Calculated properties

| compound | symmetry | system | functional | result | measured |
|---|---|---|---|---|---|
| stannite Cu₂ZnSiS₄ | - | +1.6% (110) biaxial strain, out-of-plane dimension fixed | DFT-PBEsol | median energy of the optical transitions 5.197 eV; energy relative to the unstrained cell 5.402 meV/atom; mean in-plane stress, positive in tension 3.132 GPa | - |
| zircon-type YVO₄ | - | - | DFT (r2SCAN) | elastic constant C33 319.1 GPa; elastic constant C44 49.99 GPa; Poisson's ratio (Hill average) 0.332; longitudinal speed of sound in a polycrystal 7.073 km/s; transverse speed of sound in a polycrystal 3.551 km/s; elastic Debye temperature 500.0 K | C33 313.7 GPa (zircon, 300 K, ultrasonic), C44 48.2 GPa (zircon, 300 K, ultrasonic); YVO4 (I41/amd): Poisson's ratio 0.33 (single crystal, Nd-doped) |
| CCl3F3Sn | C2/m | - | rVV10 | hole mass (harmonic mean over directions) 2.912 m_e | - |
| CmCl₃ | P6₃/m, #176 | under +1.2% shear between [112̄0] and [11̄00] | PBEsol+U | net magnetic moment 1.75 μB per atom | - |